Simulation summary

- Gd7InNb8O32 (C2): r2SCAN (remark: the magnetic order is undecided) net magnetization 0.15 μB/atom
- MgNiO2 (I41/amd), (001) surface: the study of adsorption in HSE06 (starting from r²SCAN's structures) adsorption energy E_ads of CO calculated with the HSE06 hybrid functional -0.30 eV
- Mg4PdAl3Cr4S16 (P2/m): HSE06 computed VBM–CBM gap 0.80 eV
- HfNi4Au (F-43m): r2SCAN (remark: the magnetic order is undecided) net magnetization 0.00 μB/atom
- BaPd3Ag2 (P6/mmm), (21-31) surface: r2SCAN E_vac − EF 3.82 eV
- Na2Rh12Si7 (P-6): r²SCAN, from the Fermi surface average plasma frequency 1.72 eV
- Ge8Te7Se (R3m): G0W0 with spin-orbit coupling computed VBM–CBM gap 0.52 eV
- NdNiO2 (P4/mmm), neutral oxygen-site vacancy (V(O)), O-rich limit: r2SCAN formation energy E_f 4.85 eV
- pyrochlore Gd2Zr2O7: r²SCAN+rVV10 CB to CB+1 separation ΔE at the CBM k-point 1.10 eV, smallest energy separation to the next band among states near the valence band maximum 0.00 eV, hole effective mass in the lightest direction 1.56 m_e, hole effective mass in the heaviest direction 1.56 m_e, absolute VBM offset between spin channels 0.00 eV, splitting between the top two valence bands at the VBM 0.17 eV
- Ca2Bi2Se5 (P-3m1): HSE06 computed minimum direct energy gap 1.44 eV
- CaS3 (P-421m): r2SCAN elastic shear modulus 21 GPa, modulus of elasticity in tension 53 GPa
- NbRu2Be (Fm-3m), (211) facet: r2SCAN E_vac − EF 4.21 eV
- K2SeO3 (P-3): r²SCAN+rVV10 self-trapping energy for holes 0.784 eV, single-particle level of the hole polaron measured from the VBM 1.94 eV
- thoreaulite (SnTa2O6), antisite tantalum on the tin sublattice (Ta(Sn)): the study of a defect (r²SCAN, against HSE06's band edges) defect formation energy at mid-gap under the most favorable growth conditions 2.95 eV, formation energy of the defect on its preferred site (Fermi level at midgap, most favourable chemical potentials) 2.95 eV
- PrPdSb2 (P4/nmm), (112) surface: r2SCAN γ_surf 0.84 J m⁻²
- KNaTiO3 (Cmcm): derived from HSE06, and from the study of self-trapping (r²SCAN, with the carrier's self-interaction removed), with any spin-orbit correction computed energy gap, corrected for any spin-orbit coupling, minus the depth of the self-trapped electron state below the CBM 3.67 eV
- Cs2Te (Fm-3m): r²SCAN+rVV10 E_form -1.24 eV/atom; vs measured: Cs2Te (Pnma): formation enthalpy -363 kJ/mol (at 298.15 K, by solution calorimetry)
- Mo13Cr3 (Amm2): r2SCAN elongation of the equilibrium morphology 1.04, equilibrium morphology flatness 1, surface energy weighted by Wulff facet area fractions 2.97 J m⁻², E_form (5 nm NP) 0.435 eV/atom, ECS sphericity 0.97
- Ta4GaC2 (Cmcm), (130) facet: RPBE H adsorption energy (RPBE) -1.01 eV, Cl adsorption energy (RPBE) -1.99 eV, RPBE adsorption energy of H relative to that of Cl 0.98 eV
- CsRe6Se8I3 (P21/c): r²SCAN+rVV10 atomic volume 28.3 Å^3/atom; vs measured: volume 28.14 Å³/atom (diffraction)
- Ta2Ge (Pnma), boron interstitial (B(i)): r2SCAN interstitial boron binding energy -1.43 eV, change in cell volume induced by one extra boron atom 8.8 Å^3, change in total magnetic moment of the cell on adding one B atom 0.00 Bohr magnetons
- KPt6TlB2 (P6/mmm): r²SCAN+rVV10 E_form -0.31 eV/atom
- Ta3Ga2 (P4/mbm): r2SCAN bulk modulus K 201 GPa
- Bi12FeTa3O28 (P1), gap: HSE06, wavelength: 589, thickness: 500: r²SCAN with independent particles and HSE06's gap, where absorption reaches 1 per μm photon energy at α = 1 × 10⁴ cm⁻¹ 1.27 eV
- LaHf3N5 (Cmcm): r²SCANh atomic volume 13.1 Å^3/atom
- Sr2LaGa11O20 (Cm): r²SCAN+rVV10 E_form -2.42 eV/atom
- Ti3Al5 (Pmmm): r2SCAN atomic volume 15.8 Å^3/atom
- Ta2CoAl3 (R-3m): r2SCAN elongation of the equilibrium morphology 1.16, equilibrium morphology flatness 1, Wulff area ratio A_{hkl}/A_total for the dominant form 24 %, surface energy weighted by Wulff facet area fractions 2.383 J m⁻², E_form (5 nm NP) -0.162 eV/atom, ECS sphericity 0.97
- Sb3Se4 (C2/m): r²SCAN+rVV10 Φ (lowest-energy face, lowest-energy termination) 5.29 eV
- cubic perovskite RbGeI3: r²SCAN+rVV10 density 4.47 g/cm³, E_hull (compound itself excluded from the hull) 41 meV per atom, atomisation energy per atom 2.70 eV/atom
- NaSn2P2 (R-3m): vdW-DF3-opt2 E_form -0.25 eV/atom
- BaCaTe4 (P4/nbm): HSE06 computed minimum direct energy gap 1.55 eV